Calculated properties

[r2SCAN+U] triclinic Mo4Gd2O15 (space group P-1): cell volume per atom = 15 A^3/atom [lab value: volume = 15.09 Å³/atom (296 K, diffraction)]
[r²SCAN] orthorhombic NGO: cell volume per atom = 12 A^3/atom [lab value: volume = 11.44 Å³/atom (diffraction)]
[r²SCAN] cubic erbium titanate (space group Fd-3m): cell volume per atom = 11 A^3/atom
[r²SCAN] Sc6Ir2O (space group P21/c): cell volume per atom = 19 A^3/atom
[r²SCAN] YAlCO (space group P63mc): cell volume per atom = 13 A^3/atom
[r2SCAN+rVV10] InTa3O9 (space group P21/m): cell volume per atom = 12 A^3/atom
[r²SCAN] CoTi4Se8 (space group C2/m): cell volume per atom = 20 A^3/atom
[r2SCAN+rVV10] hexagonal In2TeSe (space group P-6m2): cell volume per atom = 32 A^3/atom
[HSE] orthorhombic ZnCdMg2S4 (space group Pmn21): cell volume per atom = 23 A^3/atom
[r²SCAN] triclinic PbSrGeO5 (space group P-1): cell volume per atom = 14 A^3/atom
[r²SCAN] orthorhombic Au13Li3 (space group Amm2): cell volume per atom = 17 A^3/atom
[r²SCAN] monoclinic Nb2CoMg2O8 (space group C2/c): cell volume per atom = 11 A^3/atom
[r²SCAN] double perovskite TiZnGd2O6: cell volume per atom = 12 A^3/atom
[r2SCAN+rVV10] tetragonal SnAg6Mg (space group P4/mmm): cell volume per atom = 18 A^3/atom
[HSE] Sn2Sb2Te4S (space group P-3m1): cell volume per atom = 32 A^3/atom
[r2SCAN+rVV10] cubic BiY4Te3 (space group Pm-3m): cell volume per atom = 29 A^3/atom